Simulation summary

| Formula | Space group | System | Theory | Remark | Calculated band gap [eV] | measured |
|---|---|---|---|---|---|---|
| trigonal TiSi$_3$O$_8$ | P3m1, trigonal | - | HSE06 | - | 5.99 | - |
| MoSSe | - | sheet | LDA | - | 1.70 | - |
| orthorhombic WTiSi$_2$ | Pmc2$_1$, orthorhombic | uniaxial [010] strain of -0.75% | BLYP | - | 0.00 | - |
| CdZn3Se2Te2 | Pm | - | BLYP+D3 | - | 0.62 | - |
| tetragonal HfZrO$_4$ | P4/mmm, tetragonal | - | GW (G0W0@PBE) | - | 4.88 | - |
| tetragonal ThZn$_4$C$_4$ | I4/m, tetragonal | - | PBEsol | - | 0.00 | - |
| rhombohedral ZnSiN$_2$ | R3m, rhombohedral | -2.4% (0001) biaxial strain | PBE0@PBE | - | 2.97 | - |
| rock-salt SiC | - | uniaxial [111] strain of +3.6% | PBEsol | - | 0.00 | unstrained SiC (hexagonal, P63mc): band gap 3.26 eV |
| perite PbBiO$_2$Cl | - | -2% (100) biaxial strain | HSE06@PBE | - | 2.84 | PbBiO2Cl (Cmcm): optical gap 2.45 eV (at an unstated temperature, by diffuse reflectance, on a powder) |
| cubic SnSiO$_4$ | F$\bar{4}$3m, cubic | constrained to the TiSiO$_4$ lattice | HSE06 | - | 5.52 | - |
| NbCo6Ge3Si3 | P6mm | - | rSCAN | - | 0.00 | - |
| cubic CuInIr$_4$O$_8$ | F$\bar{4}$3m, cubic | uniaxial [110] strain of +1.2% | PBE | - | 0.00 | - |
| trigonal CoNi$_2$Si$_6$ | P$\bar{3}$m1, trigonal | -4.5% (0001) biaxial strain | PBEsol | - | 0.00 | - |
| tetragonal PbTi$_2$SnSe$_6$ | P4/mmm, tetragonal | - | PW91 | - | 0.00 | - |
| Ge3Si | P-6m2 | - | r²SCAN | - | 0.39 | - |
| rhombohedral BiRuLa$_2$O$_6$ | R3, rhombohedral | at 2.5 GPa | HSE06 | - | 0.00 | - |
| monoclinic InGaSeTe | Cm, monoclinic | - | HSE06 | - | 0.75 | - |
| monoclinic Ru$_2$SnSeS$_2$ | Pc, monoclinic | uniaxial [010] strain of +1% | PBE | - | 0.00 | - |
| orthorhombic IrNbS | Pmn2$_1$, orthorhombic | - | PBEsol | - | 0.39 | - |
| rhombohedral CdPbSSe | R3m, rhombohedral | constrained to the CdHgSSe lattice | PBEsol | doubtful | 0.48 | - |
| rhombohedral NbMoAl$_{10}$ | R$\bar{3}$, rhombohedral | uniaxial [0001] strain of -2% | PBEsol | - | 0.00 | - |
| rhombohedral HfNb$_4$C$_2$N$_3$ | R$\bar{3}$m, rhombohedral | - | r²SCAN | - | 0.00 | - |
| rhombohedral TaNb$_4$N$_5$ | R$\bar{3}$m, rhombohedral | at 4 GPa | PBE | - | 0.00 | - |
| hexagonal In$_2$NBr | P$\bar{6}$m2, hexagonal | - | HSE06 | - | 0.00 | - |